Simulation summary

## Pd₄Ni₅Zr₃ [C2/m, no. 12]
DFT (r2SCAN) results
shear modulus: 78 GPa
Young's modulus: 206 GPa

## stannite Ag2CdGeSe4 [I-42m]
DFT (PBEsol) results
shear modulus: 15 GPa
Young's modulus: 41 GPa

## Ta₆Ag₂N₅ [P3̄m1, no. 164]
DFT-LDA results
shear modulus: 107 GPa
Young's modulus: 284 GPa

## Mo₂WO₆ [P4₂/mnm, no. 136]
r2SCAN+U results
shear modulus: 79 GPa
Young's modulus: 210 GPa

## Cd₁₁GdAsO₈S₃ [P1, no. 1]
DFT (r2SCAN) results
shear modulus: 14 GPa
Young's modulus: 40 GPa

## LaCoAl [C2/m]
DFT (PBEsol) results
shear modulus: 37 GPa
Young's modulus: 96 GPa

## Pd₆MgO₈ [Fm3̄m, no. 225]
DFT (r2SCAN) results
shear modulus: 25 GPa
Young's modulus: 72 GPa

## VTaAl₂N₄ [Pmmn, no. 59]
DFT (r2SCAN) results
shear modulus: 254 GPa
Young's modulus: 598 GPa

## Au₂Pt₃Mg₃B [C2/m, no. 12]
DFT (r2SCAN) results
shear modulus: 43 GPa
Young's modulus: 117 GPa

## ScSnS2Br [Pnma]
r2SCAN+rVV10 results
shear modulus: 16 GPa
Young's modulus: 40 GPa

## theta-copper dialuminide
DFT (PBEsol) results
shear modulus: 44 GPa
Young's modulus: 116 GPa
measured: shear modulus = 41.4 GPa (4.2 K, ultrasonic pulse-echo), Young's modulus = 105 GPa (body-centred tetragonal)

## In₈Mg [I4/mmm, no. 139]
DFT-LDA results
shear modulus: 7 GPa
Young's modulus: 19 GPa

## Fe3GeSi3 [Pmma]
DFT (r2SCAN) results
shear modulus: 133 GPa
Young's modulus: 332 GPa

## Nb₄Zr₄Si₈Sb₄Se₃S [P4mm, no. 99]
DFT (r2SCAN) results
shear modulus: 68 GPa
Young's modulus: 164 GPa

## Pt₅Ni₂Co₂ [I4/mmm, no. 139]
DFT (r2SCAN) results
shear modulus: 100 GPa
Young's modulus: 262 GPa

## LiBi4S7 [P-3m1]
r2SCAN+rVV10 results
shear modulus: 18 GPa
Young's modulus: 47 GPa

## Cu₃GeTa₃O₁₁ [R3̄c, no. 167]
r2SCAN+U results
shear modulus: 66.2 GPa
Young's modulus: 181 GPa

## Ni3AuN [Cmcm]
DFT (r2SCAN) results
shear modulus: 59 GPa
Young's modulus: 160 GPa

## PdGa2S4 [P2/c]
DFT (r2SCAN) results
shear modulus: 18 GPa
Young's modulus: 45 GPa

## Na3Al(HPO4)(PO4)(OH) [C2/m]
DFT (r2SCAN) results
shear modulus: 35 GPa
Young's modulus: 90 GPa

## ilmenite-type zinc metatitanate [R3̄, no. 148]
DFT (r2SCAN) results
shear modulus: 63 GPa
Young's modulus: 170 GPa

## Ir₇Rh₃Ni₂Ta₄ [P4̄m2, no. 115]
DFT (r2SCAN) results
shear modulus: 177 GPa
Young's modulus: 447 GPa

## Cu₁₂K₃RbSe₈ [R3̄m, no. 166]
DFT (r2SCAN) results
shear modulus: 9 GPa
Young's modulus: 23 GPa

## TaNbC2 [P63/mmc]
DFT (r2SCAN) results
shear modulus: 210 GPa
Young's modulus: 518 GPa